{"formula": "KAuF4", "sg": "I4_1/a, no. 88", "xc": "PBE", "heat of formation [eV/atom]": -1.76}
{"formula": "La2AgAl", "sg": "Fm-3m", "xc": "r2SCAN", "density ρ [g cm⁻³]": 6.06, "formation energy ΔE_cp relative to the most competing phases [meV per atom]": 58, "cohesion energy [eV/atom]": 3.89, "total DOS at the Fermi energy [per eV per atom]": 0.89}
{"formula": "ordered Cs0.5Rb0.5Sn", "sg": "C2/c, no. 15", "xc": "HSE06", "theoretical minimum direct energy gap [eV]": 1.49}
{"formula": "CuNi2(PO4)2", "sg": "P-1, no. 2", "xc": "r2SCAN+U", "heat of formation [eV/atom]": -1.91}
{"formula": "Bi2NiMnO6", "sg": "I4/m, no. 87", "xc": "PBE", "density ρ [g cm⁻³]": 8.98, "formation energy ΔE_cp relative to the most competing phases [meV per atom]": 94, "cohesion energy [eV/atom]": 4.42}
{"formula": "ThIrP", "sg": "I4_1md, no. 109", "xc": "r2SCAN", "heat of formation [eV/atom]": -1.40}
{"formula": "Hf2Ir2Sn", "sg": "P3m1, no. 156", "xc": "PBE", "atomic volume [Å^3/atom]": 20.0}
{"formula": "full-Heusler Ni2MnSn", "case": "transition: Curie", "xc": "PBE force theorem, Monte Carlo", "force-theorem Curie point [K]": 326, "experiment": "Curie temperature = 360 K (L21)"}
{"formula": "Cr3ZrS6", "sg": "C2/m", "xc": "r2SCAN", "atomic volume [Å^3/atom]": 18.8}
{"formula": "delta-AlO(OH)", "sg": "Pmn2_1, no. 31", "xc": "PBE", "heat of formation [eV/atom]": -2.24, "experiment": "Al2O3(H2O) (boehmite, Cmcm): formation enthalpy = -1980.7 kJ/mol (298 K)"}
{"formula": "Pt2ZrF8", "sg": "I422, no. 97", "xc": "r2SCAN", "atomic volume [Å^3/atom]": 13.6}
{"formula": "spinel ZnCr2Se4", "xc": "PBE", "net magnetic moment μ [Bohr magnetons per atom]": 0.86, "experiment": "saturation moment per atom = 0.8571 μB (spinel, 2 K, magnetisation)"}
{"formula": "NaGeCl3", "sg": "Pnma, no. 62", "xc": "r2SCAN+rVV10", "heat of formation [eV/atom]": -1.44}
{"formula": "perovskite-type Sc3InB", "xc": "PBE", "density ρ [g cm⁻³]": 4.20, "formation energy ΔE_cp relative to the most competing phases [meV per atom]": 83, "cohesion energy [eV/atom]": 4.59, "total DOS at the Fermi energy [per eV per atom]": 1.02}
{"formula": "ZnAlPSe", "sg": "Pmc21", "case": "start: r²SCAN", "xc": "GW (G₀W₀@r2SCAN)", "theoretical electronic band gap [eV]": 3.52}
{"formula": "NaAg3HfTe4", "sg": "P-43m, no. 215", "xc": "HSE06", "theoretical electronic band gap [eV]": 2.48}